Task: estimate the DFT-r2SCAN result for triclinic CuZr₃(P₂O₇)₄ (P1).
Answer: modulus of elasticity in shear 39 GPa and Young's modulus 83 GPa

Q: What does HSE06+D3 give for Cu2ZnSiTe4 (I-42m)?
A: The computed band-gap energy is 1.18 eV.
In the lab, Cu2ZnSiTe4 (I-42m) shows a band gap of 1.47 eV (tetragonal).

Task: estimate the the study of a defect (r2SCAN+rVV10, against HSE06's band edges) result for As on Se's site in CsRe6Se8I3 (P21/c).
Answer: defect formation energy (DFE) with EF at the center of the band gap, under defect-favoring growth conditions 0.42 eV

Task: estimate the DFT-r2SCAN result for the (0 0 1) surface plane of stannite Ag₂CdGeSe₄.
Answer: surface energy per unit area 0.23 J/m2

Q: What does r2SCAN+rVV10 give for ScGaO3 (C2/m)?
A: The computed band-gap energy is 4.18 eV.

Task: estimate the DFT-r2SCAN result for orthorhombic KGe₂N₃ (Cmc2₁).
Answer: bulk modulus K 157 GPa

Q: What does DFT-r2SCAN give for MgPd3Ga2 (P-3m1)?
A: The E_f is -0.68 eV per atom.

Task: estimate the DFT-r2SCAN result for monoclinic hafnium lead germanide (Hf₁₅PbGe₁₆) (Cm).
Answer: E_f -0.55 eV per atom

Task: estimate the DFT-r2SCAN result for monoclinic Cu₂Ga₂TeS₃ (C2).
Answer: ionisation energy of a hydrogen-like donor 17.4 meV, donor Bohr radius 37.3 Å and static dielectric constant for point-charge screening 11.1

Task: estimate the the study of a defect in HSE06 (with r2SCAN+rVV10's lattice and size correction) result for Bi_Ge in triclinic Ge₈Se₇S (P-1).
Answer: donor level below the CBM (HSE06) 0.18 eV

Q: What does G0W0@r2SCAN give for rhombohedral praseodymium aluminate (start: r²SCAN) (remark: 4f levels left out)?
A: The lowest direct r2SCAN+G0W0 bandgap is 6.50 eV and the offset of the smallest direct gap above the band gap in G0W0 starting from r2SCAN is 0.12 eV.

Q: What does DFT-HSE06 give for Ca3Bi2Te6 (R-3m)?
A: The computed band-gap energy is 1.52 eV.

Q: What does DFT-r2SCAN give for the (0 1 2) surface plane of monoclinic yttrium platinum germanide (Y₂PtGe) (P2₁/m)?
A: The vacuum work function is 3.67 eV.

Q: What does r2SCAN+rVV10 give for monoclinic NaGa(SeO₄)₂ (C2/m)?
A: The modulus of elasticity in shear is 35 GPa and the Young's modulus is 86 GPa.

Q: What does DFT-HSE06 give for triclinic silver titanium fluoride (AgTiF₆) (P-1)?
A: The computed band-gap energy is 2.95 eV.

Q: What does r2SCAN+rVV10 give for the (1 1 0) surface plane of orthorhombic Ge₂SeS (Pmc2₁)?
A: The surface energy per unit area is 0.41 J/m2.

Task: estimate the rev-vdW-DF2 result for NdIrBr (R-3m) (remark: 4f levels left out).
Answer: computed band-gap energy 0.00 eV

Task: estimate the DFT-r2SCAN result for the (10-10) surface of Mn6Si2B (P-62m).
Answer: vacuum work function 4.14 eV

Task: estimate the DFT-HSE06 result for pectolite (NaCa₂Si₃O₈(OH)).
Answer: K_HSE06 88 GPa, shear modulus calculated with the HSE06 hybrid functional 50 GPa and Young's modulus E from the HSE06 hybrid functional 126 GPa

Q: What does DFT-r2SCAN give for Co₂CrIn Heusler alloy?
A: The bulk modulus K is 129 GPa.

Task: estimate the DFT-r2SCAN result for the (10-11) surface plane of hexagonal hafnium ruthenium germanide (HfRuGe) (P-62m).
Answer: surface energy per unit area 2.16 J/m2

Task: estimate the DFT-HSE06 result for CaSn(BO3)2 (R-3).
Answer: computed band-gap energy 5.87 eV

Task: estimate the G0W0@r2SCAN result for Mg2ZnSe2S (Cmc21) (start: r²SCAN).
Answer: lowest direct r2SCAN+G0W0 bandgap 4.27 eV and offset of the smallest direct gap above the band gap in G0W0 starting from r2SCAN 0.00 eV

Q: What does DFT-HSE06 give for monoclinic Lu₂Ge₂O₇ (lutetium pyrogermanate) (C2/m)?
A: The computed min. direct gap is 5.68 eV and the computed band gap including spin-orbit coupling is 5.67 eV.

Q: What does r2SCAN+D4 give for trigonal Sb₂Te₃ (antimony tritelluride) (P-3m1)?
A: The atomic volume is 33.6 Å³ per atom.
As measured, Sb2Te3 (R-3m) has a volume of 31.24 Å³/atom (diffraction).

Q: What does r2SCAN+rVV10 give for orthorhombic PtIn₃₂As₇P₂₄ (Cmm2)?
A: The computed band-gap energy is 0.00 eV.

Task: estimate the DFT-r2SCAN result for the (110) surface of CuTa2O6 (P42/mnm).
Answer: vacuum work function 6.18 eV

Task: estimate the DFT-r2SCAN result for monoclinic palladium phosphide (Pd₆P) (P2₁/c).
Answer: total magnetic moment per atom 0.00 Bohr magnetons per atom

Q: What does DFT-r2SCAN give for orthorhombic V₃AsN (Cmcm)?
A: The largest atomic magnetic moment is 0.93 μB, the volume magnetization μ0M is 0.00 T, the abs((N_↑ − N_↓)/(N_↑ + N_↓)) at EF is 0.00 % and the ferromagnetic stabilization energy relative to the lowest competing magnetic order is -15 meV per magnetic atom.

Task: estimate the DFT-HSE06 result for tetragonal CuIn₃Sb₂Te₂ (P-4m2).
Answer: computed min. direct gap 0.56 eV

Task: estimate the DFT-HSE06 result for epsilon-Bi2O3 (Pccn).
Answer: computed min. direct gap 3.27 eV and computed band gap including spin-orbit coupling 3.18 eV
When Bi2O3 (phase not stated) is measured, the band gap is 2.8 eV (300 K, direct). When Bi2O3 (β, tetragonal, P-421c) is measured, the band gap is 2.58 eV.

Q: What does DFT-r2SCAN give for rhombohedral lithium fluoride (Li₄F₃) (R-3m)?
A: The degree of elongation of the equilibrium particle shape is 1.07, the flatness of the Wulff polyhedron is 1, the percentage of total facet area from the dominant form in the equilibrium morphology is 87 %, the average surface energy of the equilibrium crystal shape is 0.36 J/m2, the formation energy of a 5 nm nanoparticle is -2.633 eV per atom and the Wulff shape sphericity Ψ is 0.822.